Simulation summary

r²SCAN predicts that tr6-CaSi2 has an E_f of -0.43 eV atom⁻¹. Experimentally, CaSi2 (R-3m) has a formation enthalpy of -113.4 kJ/mol (6-layer polytype, powder, 298 K, Knudsen effusion mass spectrometry and microbalance).
r²SCAN gives BaEuF4 (R-3m) a calculated electronic band gap of 0.33 eV.
VASP (PBEsol with hybrid band edges) predicts that WS2 with 10^20 niobium dopant atoms per cubic centimetre, synthesized at 900 °C with the anion share set to 0.8 has a log10 of the hole concentration in cm⁻³ of 18.94, an EA − EV of 0.186 eV and a supersaturation expressed as a chemical potential difference of -0.348 eV.
r2SCAN+rVV10 gives the (001) BaIr2P2 surface (No. 139) (differently terminated) a γ_surf of 1.00 J m-2.